DFT results

Q: What does DFT (LDA) give for ZrCl4 in P2/c?
A: The V/N is 25 Å3/atom.
As measured, it has a volume of 27.82 Å³/atom (diffraction).

Q: What does DFT (PBEsol) give for the MoWVSi6(100) surface in Fmm2 (9.0 Å film)?
A: The ⟨dNN⟩ is 2.521 Å, the z_max − z_min of the slab's atomic positions is 6.820 Å and the min. internuclear distance is 2.490 Å.